Simulation summary

## Zr2BiLiSe6 (space group Pmm2, No. 25), at 0.5 GPa
PBE0 results
calculated E_g (direct): 2.427 eV

## Pb2SSe (space group R-3m), at 3 GPa
PBE0 results
calculated E_g (direct): 1.109 eV
lab value: PbS0.5Se0.5 (alloy, Fm-3m) at ambient pressure: band gap 0.33 eV (300 K)

## YGaIn2N4 (space group Pm, No. 6), -1% uniaxial strain along [001]
r²SCAN results
calculated E_g (direct): 1.109 eV

## 18H-silicon carbide (space group P3m1, No. 156)
PBEsol+D3(BJ) results
calculated E_g (direct): 3.005 eV
lab value: SiC (cubic, F-43m): smallest direct gap 6.0 eV (300 K)

## ordered Ge0.5Si2.5N4 (space group Pm, No. 6), +1.5% biaxial strain in the (001) plane
HSE06@PBE results
calculated E_g (direct): 5.437 eV

## Pb2BiTaO6 (space group R-3)
RPBE results
calculated E_g (direct): 2.093 eV

## AlGa5As5Sb (space group P3m1, No. 156)
HSE03 results
calculated E_g (direct): 0.311 eV

## Ga4PAs3 (space group Cm)
GW (G0W0 from PBE) results
calculated E_g (direct): 1.227 eV
lab value: Ga4PAs3 (alloy, F-43m): band gap 1.72 eV (film, photoluminescence)

## tantalum pentoxide (Ta2O5) (space group Cmmm, No. 65)
PBE0@PBE results
calculated E_g (direct): 5.205 eV
lab value: Ta2O5 (Amm2): band gap 4.0 eV (powder, diffuse reflectance)

## germanium dioxide (GeO2) (space group C2/m, No. 12), on the lattice of TiO2
HSE03 results
calculated E_g (direct): 2.223 eV
lab value: unstrained GeO2 (rutile, P42/mnm): band gap 4.68 eV

## H2CdO2 (space group P-3m1, No. 164), -1.5% uniaxial strain along [0001], other dimensions held
GW (G0W0 from PBE) results
calculated E_g (direct): 3.786 eV

## TaGaCaSrO6 (space group I-4, No. 82)
rev-vdW-DF2 results
calculated E_g (direct): 4.288 eV

## AlBi2ScO6 (space group P-6m2, No. 187)
GW (G0W0 from PBE) results
calculated E_g (direct): 2.380 eV

## orthorhombic antimony selenide, -0.75% biaxial strain in the (100) plane
rev-vdW-DF2 results
calculated E_g (direct): 0.772 eV
lab value: unstrained Sb2Se3 (Pnma): smallest direct gap 1.22 eV

## ZnCd2Se2Te (space group P3m1)
HSE06@PBE results
calculated E_g (direct): 1.224 eV

## ZrPtS4 (space group P2/m)
optB88-vdW results
calculated E_g (direct): 0.814 eV

## tetragonal strontium magnesium tungstate, -3% biaxial strain in the (001) plane, other dimensions held
PBE0 results
calculated E_g (direct): 5.303 eV
lab value: unstrained Sr2MgWO6 (I4/m): optical gap 3.6 eV (at room temperature, from the onset of optical absorption)

## PbZrSr2O6 (space group P4/mmm, No. 123)
HSE06@PBE results
calculated E_g (direct): 3.511 eV

## Li2ZrTeO6 (space group R3), +0.8% biaxial strain in the (0001) plane
PBE0 results
calculated E_g (direct): 5.630 eV

## wurtzite aluminum arsenide (space group P63mc, No. 186), on the lattice of GaAs
HSE06 results
calculated E_g (direct): 2.421 eV
lab value: unstrained AlAs (F-43m): smallest direct gap 3.1 eV

## ordered InP0.75As0.25 (space group Cm, No. 8), +1.5% biaxial strain in the (001) plane
GW (G0W0 from PBE) results
calculated E_g (direct): 0.635 eV

## zinc orthotellurate (Zn3TeO6) (space group R3, No. 146), -1.2% biaxial strain in the (0001) plane
HSE06@PBE results
calculated E_g (direct): 3.150 eV

## ordered In0.5Al0.5N (space group P3m1, No. 156), -0.5% uniaxial strain along [0001]
HSE06@PBE results
calculated E_g (direct): 2.095 eV
lab value: In0.5Al0.5N (alloy, wurtzite, P63mc): optical gap 2.56 eV (film, sputtered on sapphire, degenerate n-type 10^20-10^21 cm-3, Burstein-Moss shifted)

## In2Ga6Te3Se5 (space group P3m1), +2.4% shear strain between [1-100] and [0001]
LDA results
calculated E_g (direct): 0.290 eV

## ordered Si0.125Ge0.875 (space group Pmm2, No. 25)
HSE06 results
remark: doubtful: the step to a band edge, which was taken from another method's bands, may not hold here
calculated E_g (direct): 0.789 eV

## ordered MoSe1.5Te0.5 (space group P3m1, No. 156)
GW (G0W0 from LDA) results
remark: doubtful
calculated E_g (direct): 1.155 eV
lab value: MoSe1.5Te0.5 (alloy, P63/mmc): optical gap 1.42 eV (1 layer, photoluminescence peak)

## ordered Cd0.5Zn0.5S (space group R3m, No. 160), -2% biaxial strain in the (0001) plane
HSE06@PBE results
calculated E_g (direct): 2.215 eV

## GeSiN2O (space group Cm, No. 8)
GW (G0W0 from PBEsol) results
calculated E_g (direct): 6.043 eV

## ordered In0.75Ga0.25P (space group P-43m, No. 215)
LDA results
calculated E_g (direct): 0.405 eV
lab value: In0.75Ga0.25P (P63mc): band gap 1.6 eV (nanostructure, 10 K, photoluminescence assigned to band-to-band emission)

## Bi3AsO7 (space group P-1, No. 2), +0.5% biaxial strain in the (001) plane
PBE results
calculated E_g (direct): 2.192 eV

## Cu3NaO2 (space group R-3m, No. 166)
GW (G0W0 from PBE) results
calculated E_g (direct): 2.506 eV

## ordered MgS0.5Se0.5 (space group P-4m2, No. 115), +1% uniaxial strain along [110]
PBE0@PBE results
calculated E_g (direct): 4.475 eV